DFT results

Pb₅S₂SeTe₂ (space group I4mm), +3% biaxial strain in the (110) plane, other dimensions held | DFT (r2SCAN) | theoretical lowest direct bandgap 1.016 eV
C₁₄H₁₀N₄S₄ (space group C2/m), -2.4% uniaxial strain along [001] | r2SCAN+D3(BJ) | longest H bond length in the first coordination shell 1.082 angstrom | average lateral strain 0.544 %
Cd₄SSe₃ (space group Pmm2) | r2SCAN+rVV10 | electron effective mass 0.10 m_e
In-Sn compound In₂Sn₇ (space group P3̄1m), -0.5% biaxial strain in the (0001) plane | PET-OMAD-S (machine-learned potential) | V/N 26.0 A^3/atom
HfTiVTa2C5 (space group Pm), +2.4% biaxial strain in the (001) plane | r2SCAN+SOC | density of electronic states g(E) within roughly 0.4 eV on either side of the Fermi level 0.318 states/eV per atom
BaHfP2O8 (space group P-3m1) | SCAN | formation energy -3.20 eV per atom
V₂W₂S₇Te (space group P3m1), on the lattice of Nb2W2S7Te | PBEsol+DMFT | max. long-lived d moment (PM state) 0.632 μB | largest unscreened (instantaneous) d-shell local moment 1.906 μB | quasiparticle mass renormalisation 1.565
tetragonal caesium superoxide, +2.4% biaxial strain in the (001) plane | DFT (r2SCAN) | lattice constant a 4.474 angstrom | c lattice constant 7.228 angstrom | ρ 3.786 g cm⁻³ | average nearest-neighbour interatomic distance 1.875 angstrom | shortest O–neighbor distance in the first coordination shell 1.342 angstrom | longest O bond length in the first coordination shell 1.342 angstrom; vs experiment: unstrained CsO2 (I4/mmm): a = 4.477, c = 7.35 Å (293 K, diffraction); unstrained CsO2 (tetragonal, I4/mmm): density 3.8 g/cm³ (X-ray density, powder X-ray diffraction)
CsMoTeO₆ (space group P312) | SCAN | density of electronic states g(E) within roughly 0.2 eV on either side of the Fermi level 0.197 states/eV per atom
Ag₂FeCuP₂O₈ (space group P4̄) | optPBE-vdW | net spin moment 0.31 Bohr magnetons per atom
indium gallium aluminum phosphide InGa₂Al₂P₅ (space group I4̄m2), -1.5% biaxial strain in the (001) plane | DFT (PBEsol) (remark: doubtful) | low-frequency dielectric constant 12.1
calcium ruthenium oxide CaRuO₄ (space group I4₁/amd), -3% biaxial strain in the (001) plane | mBEEF | largest atomic spin magnetic moment 1.040 μB
SrMnTeO₆ (space group P312) | DFT (r2SCAN) | V/N 13.4 A^3/atom
Co-Pd-Fe compound Co₂PdFe₂ (space group C2/m) | optPBE-vdW | theoretical bandgap energy 0.00 eV
C2H5N3O3 (space group Cc) | rVV10 (remark: doubtful) | hole effective mass mh* harmonically averaged over directions 3.402 m_e
Ag₂SbInSe₄ (space group Ama2) | MACE-MPA-0 (machine-learned potential) | min. optical phonon freq. at Γ (imag. as negative) -28.15 1/cm